{"formula": "orthorhombic BaAg4S3", "sg": "No. 63", "xc": "r2SCAN+rVV10", "volume [Å³/atom]": 21.7}
{"formula": "monoclinic silver plumbite", "sg": "No. 15", "xc": "r2SCAN+rVV10", "volume [Å³/atom]": 17.1, "experiment": "volume 17.34 Å³/atom (diffraction)"}
{"formula": "tetragonal PrNiGe3", "sg": "No. 107", "xc": "r2SCAN", "volume [Å³/atom]": 18.6}
{"formula": "cubic PtIn2", "sg": "No. 225", "xc": "r2SCAN+rVV10", "volume [Å³/atom]": 21.6, "experiment": "volume 21.37 Å³/atom (diffraction)"}
{"formula": "orthorhombic LaRhSb", "sg": "No. 62", "xc": "r2SCAN", "volume [Å³/atom]": 23.5}
{"formula": "rhombohedral zinc hexafluorostannate", "sg": "No. 148", "xc": "r2SCAN", "volume [Å³/atom]": 13.3, "experiment": "volume 13.55 Å³/atom (diffraction)"}
{"formula": "orthorhombic SrOsO5", "sg": "No. 19", "xc": "r2SCAN+rVV10", "volume [Å³/atom]": 13.1}
{"formula": "Rb4ZrO4", "sg": "P-421c", "xc": "r2SCAN", "volume [Å³/atom]": 22.3}